Calculated properties

Formula  Symmetry  Case  experiment  Theory  Remark  Result
NaZn2Mg2  I4/mmm  -  -  LDA  -  volume 20.6 Å³ per atom
H1 Se1 Y1  P-6m2  biaxial ε_∥ = +0.5%, (0001) plane  -  LDA  -  hole mass (harmonic mean over directions) 0.194 m_e
Cu2 Ga1 In1 O4  P-3m1  -  -  PBE  -  lattice constant a 3.178 Å; lattice constant c 11.65 Å; density 6.120 g/cm³; mean distance to the nearest neighbour 1.923 Å
hexagonal lanthanum oxysulphide  -  biaxial ε_∥ = -1.2%, (10-10) plane  -  SevenNet-0 (machine-learned potential)  -  energy relative to the unstrained cell 2.598 meV/atom; mean in-plane stress, positive in tension -1.767 GPa
Ba2 O6 Pb1 Ti1  P4/mmm  -  -  RPBE  doubtful  density of states within about 0.2 eV of the Fermi level 0.042 states/eV per atom
Ti3Co3Ge2Si  P-62m  -  -  LDA  -  density of states within about 0.2 eV of the Fermi level 0.849 states/eV per atom; largest spin moment on one atom 0.000 μB
Au2 Bi2 Pb1  Cmcm  at the lattice parameters of Au2PbSb2  -  optB88-vdW  -  density of states within about 0.2 eV of the Fermi level 0.541 states/eV per atom
cubic strontium tin oxide  Pm-3m  -  SrSnO3 (Pnma): volume 13.13 Å³/atom (diffraction)  PBEsol  -  volume 13.9 Å³ per atom
MnP-type palladium monogermanide  Pnma  under uniaxial strain of -0.5% in the [100] direction  unstrained PdGe (Pnma): volume 15.75 Å³/atom (diffraction)  PBE  -  volume 16.5 Å³ per atom
zincblende gallium(III) antimonide  -  -  Poisson's ratio 0.3 (sphalerite), hardness 450 kgf/mm² (zincblende), longitudinal speed of sound 4.26 km/s (298 K), transverse speed of sound 2.52 km/s, Debye temperature 266 K  r²SCAN  -  Poisson's ratio (Hill average) 0.246; Vickers hardness (empirical estimate) 4.811 GPa; longitudinal speed of sound in a polycrystal 4.145 km/s; transverse speed of sound in a polycrystal 2.405 km/s; elastic Debye temperature 259.0 K
Ti3Nb2N5  R-3m  +1.6% biaxial strain in the (10-10) plane  -  PBEsol  -  strain normal to the (10-10) plane -1.197 %
B2 LuIr  Pm-3m  -  volume 18.50 Å³/atom (diffraction)  LAK  -  volume 19.2 Å³ per atom
InGaN2  Cm  +1.8% shear strain between [100] and [010]  In0.5Ga0.5N (alloy, wurtzite, P63mc): band gap 1.75 eV (film, 295 K, optical absorption)  revPBE  -  theoretical band gap 0.54 eV
BaSrTiSnO6  F-43m  -1.5% biaxial strain in the (001) plane  -  LDA  -  density 6.584 g/cm³; mean distance to the nearest neighbour 2.100 Å; shortest distance from Ba to its first shell of neighbours 2.768 Å; longest distance from Ba to its first shell of neighbours 2.803 Å; strain normal to the (001) plane 0.998 %
Al4AsSb3  R3m  +2% biaxial strain in the (0001) plane  -  PET-OMat-S+D3(BJ) (machine-learned potential)  without LO-TO splitting  highest zone-center phonon 355 cm⁻¹
Pt2Pd3Ge2V3  P3m1  -  -  MS2  -  density of states within about 0.2 eV of the Fermi level 0.731 states/eV per atom; spin polarisation near the Fermi level 10.18 %; largest spin moment on one atom 2.194 μB
Ba2 O6 Ti1 Zr1  P4/mmm  biaxial ε_∥ = -1.5%, (001) plane  -  PBEsol  -  lattice constant a 4.044 Å; lattice constant c 8.216 Å; density 6.300 g/cm³; mean distance to the nearest neighbour 2.163 Å; shortest distance from Ti to its first shell of neighbours 1.958 Å; longest distance from Ti to its first shell of neighbours 2.022 Å
Mg2TiSiO6  R-3  R-3 order with 0% unlike pairs  -  PBEsol  -  formation energy -2.94 eV per atom
Cd2 Mg1 Se3  P3m1  -  -  PET-OMAD-S (machine-learned potential)  -  bulk modulus 49 GPa
Cd3 Mg1 S6 Zn2  P3m1  under uniaxial strain of -0.75% in the [1-100] direction  -  PBE  -  lattice constant a 4.018 Å; lattice constant c 19.98 Å; density 4.050 g/cm³; mean distance to the nearest neighbour 2.449 Å; shortest distance from Mg to its first shell of neighbours 2.458 Å; longest distance from Mg to its first shell of neighbours 2.462 Å
Ga2 Se1 Te1  P63mc  biaxial ε_∥ = -3%, (0001) plane  GaTe0.5Se0.5 (alloy, monoclinic, C2/m): band gap 1.8 eV (nanostructure, photoluminescence)  PBE0@PBE  -  theoretical band gap 1.88 eV
CuAl2  Fm-3m  on the lattice of PtAl2  -  PBEsol  -  lowest optical phonon at the zone centre (negative if imaginary) 226.3 cm⁻¹
cubic SrTiO3  Pm-3m  at 16 GPa  SrTiO3 (Pm-3m) at ambient pressure: volume 11.91 Å³/atom (diffraction)  PBE  -  volume 11.3 Å³ per atom
Pb1 S5 Zn4  I-4m2  -  -  PBE  -  volume 22.7 Å³ per atom
SnSe2  -  sheet, +3% biaxial strain in its plane  -  SCAN  -  electron affinity 5.41 eV
Mo1 P4 Ta1 W2  Pmm2  -  -  r²SCAN  -  theoretical band gap 0.00 eV
Bi2 Mn1 Te4  -  2D sheet  -  PBE  -  ionization energy 4.63 eV
Zr2InC MAX phase  -  biaxial ε_∥ = -1%, (0001) plane  -  r²SCAN  -  theoretical band gap 0.00 eV
C6 Si5 Sn1  P3m1  -  -  PBE  -  formation energy 0.00 eV per atom
10H-carborundum  P3m1  under uniaxial strain of +2.4% in the [1-100] direction  unstrained SiC (P3m1): volume 10.34 Å³/atom (diffraction)  PBE  -  volume 10.7 Å³ per atom
L12 Pt3Ag  Pm-3m  -  -  r²SCAN  -  density of states within about 0.2 eV of the Fermi level 0.829 states/eV per atom
InAlPSb  Pmm2  +1% biaxial strain in the (001) plane  -  RPBE  -  theoretical band gap 0.26 eV